* LiRh₂As in No. 225, external pressure of 6 GPa: PBEsol (remark: without LO-TO splitting) highest Γ-point phonon frequency 460 cm⁻¹
* Ba2TiSnO6 in Fm-3m, at 8 GPa: rigid-ion Morse (force field) (remark: without LO-TO splitting) highest Γ-point phonon frequency 859 cm⁻¹
* AgFeHf₂O₆ in No. 146: PET-OMat-S (machine-learned potential) (remark: without LO-TO splitting) highest Γ-point phonon frequency 683 cm⁻¹
* wurtzite CdSe in P63mc, +1.2% biaxial strain in the (0001) plane: PET-OMAD-S (machine-learned potential) (remark: without LO-TO splitting) highest Γ-point phonon frequency 182 cm⁻¹
* K2PbClF6 in Fm-3m: PET-MAD-S 1.6 (machine-learned potential) (remark: without LO-TO splitting) highest Γ-point phonon frequency 496 cm⁻¹
* tetragonal caesium superoxide, (001) biaxial strain, ε = -3.6%: PBEsol (remark: without LO-TO splitting) highest Γ-point phonon frequency 1187 cm⁻¹ [lab value: unstrained CsO2 (I4/mmm): highest zone-centre phonon 1134 cm⁻¹ (powder, 295 K, Raman)]
* InAl₅As₆ in No. 25: GFN1-xTB (tight binding) (remark: without LO-TO splitting) highest Γ-point phonon frequency 372 cm⁻¹
* t-zirconium(IV) oxide, uniaxial ε_[110] = -2.25%, ε⊥ = 0: PBEsol (remark: without LO-TO splitting) highest Γ-point phonon frequency 663 cm⁻¹ [lab value: unstrained ZrO2 (tetragonal, P42/nmc): highest zone-centre phonon 648 cm⁻¹ (powder, Raman spectroscopy)]
* BaS in P63/mmc, +1.6% uniaxial strain along [1-100]: PBEsol (remark: without LO-TO splitting) highest Γ-point phonon frequency 228 cm⁻¹ [lab value: unstrained BaS (Fm-3m): highest zone-centre phonon 150 cm⁻¹ (infrared reflection TO mode)]
* LaZn in No. 221: MACE-MPA-0 (machine-learned potential) (remark: without LO-TO splitting) highest Γ-point phonon frequency 108 cm⁻¹
* SiGe in No. 8, (010) biaxial strain, ε = -1.6%: GFN1-xTB (tight binding) (remark: without LO-TO splitting) highest Γ-point phonon frequency 438 cm⁻¹ [lab value: Si0.5Ge0.5 (diamond-type random alloy, Fd-3m): highest zone-centre phonon 490 cm⁻¹ (film, 300 K, Raman scattering)]
* strontiofluorite (strontium difluoride), (110) biaxial strain, ε = -0.5%: PBE (remark: without LO-TO splitting) highest Γ-point phonon frequency 275 cm⁻¹ [lab value: unstrained SrF2 (fluorite, Fm-3m): highest zone-centre phonon 383 cm⁻¹ (300 K)]
* ScGaO₃ in No. 155: SevenNet-l3i5 (machine-learned potential) (remark: without LO-TO splitting) highest Γ-point phonon frequency 630 cm⁻¹
* SrAl2ZrO6 in R32: MACE-MPA-0 (machine-learned potential) (remark: without LO-TO splitting) highest Γ-point phonon frequency 766 cm⁻¹
* L10 CoNi: MEAM (force field) (remark: without LO-TO splitting) highest Γ-point phonon frequency 308 cm⁻¹
* Ru₂CoNiSi₈ in No. 166: SevenNet-0 (machine-learned potential) (remark: without LO-TO splitting) highest Γ-point phonon frequency 318 cm⁻¹
* Pb₂Hg₃Se₅ in No. 119: PET-MAD-S 1.6 (machine-learned potential) (remark: without LO-TO splitting) highest Γ-point phonon frequency 163 cm⁻¹
* NaAuCl₂ in No. 123: SevenNet-0 (machine-learned potential) (remark: without LO-TO splitting) highest Γ-point phonon frequency 269 cm⁻¹
* rock-salt indium mononitride in No. 225, (001) biaxial strain, ε = +0.8%: GFN1-xTB (tight binding) (remark: without LO-TO splitting) highest Γ-point phonon frequency 267 cm⁻¹ [lab value: InN (F-43m): highest zone-centre phonon 457 cm⁻¹ (film, Raman scattering)]
* LaYAl₂O₆ in No. 123: MACE-MPA-0 (machine-learned potential) (remark: without LO-TO splitting) highest Γ-point phonon frequency 738 cm⁻¹
* Cd₂Zn₂Se₃Te in No. 25, [001], [010] shear strain component = +2.4%: Stillinger-Weber (force field) (remark: without LO-TO splitting) highest Γ-point phonon frequency 308 cm⁻¹
* Y₂PF₃ in No. 65, external pressure of 4 GPa: PET-MAD-S 1.6 (machine-learned potential) (remark: without LO-TO splitting) highest Γ-point phonon frequency 551 cm⁻¹
* Nb₂AsP in No. 44, +2% equibiaxial strain in (001), other strain components zero: PBE (remark: without LO-TO splitting) highest Γ-point phonon frequency 349 cm⁻¹
* ytterbium(II) telluride (YbTe) in No. 225: MACE-MPA-0 (machine-learned potential) (remark: without LO-TO splitting) highest Γ-point phonon frequency 98 cm⁻¹ [lab value: zone-centre TO phonon 98 cm⁻¹ (IR)]
* Li₂AgCd in No. 216: PBEsol+D3(BJ) (remark: without LO-TO splitting) highest Γ-point phonon frequency 379 cm⁻¹
* PtGe in F-43m: PBE (remark: without LO-TO splitting) highest Γ-point phonon frequency 221 cm⁻¹
* TiRuO₄ in No. 113: r2SCAN (remark: without LO-TO splitting) highest Γ-point phonon frequency 747 cm⁻¹
* In₂SeS, two-dimensional crystal: CHGNet 0.3.0 (machine-learned potential) (remark: without LO-TO splitting) highest Γ-point phonon frequency 214 cm⁻¹
* PtCoGeSi in No. 26: SevenNet-0 (machine-learned potential) (remark: without LO-TO splitting) highest Γ-point phonon frequency 359 cm⁻¹
* Sn₃SiO₈ in No. 148, constrained to the Sn₃GeO₈ lattice: MACE-MPA-0 (machine-learned potential) (remark: without LO-TO splitting) highest Γ-point phonon frequency 664 cm⁻¹
* hexagonal zinc telluride in No. 186: PET-OMat-S+D3(BJ) (machine-learned potential) (remark: without LO-TO splitting) highest Γ-point phonon frequency 185 cm⁻¹ [lab value: ZnTe (zinc blende, F-43m): highest zone-centre phonon 177 cm⁻¹ (single crystal, 300 K, off-resonance Raman)]
* Cu₂MnGaTe₄ in No. 82: PET-OMat-S (machine-learned potential) (remark: without LO-TO splitting) highest Γ-point phonon frequency 202 cm⁻¹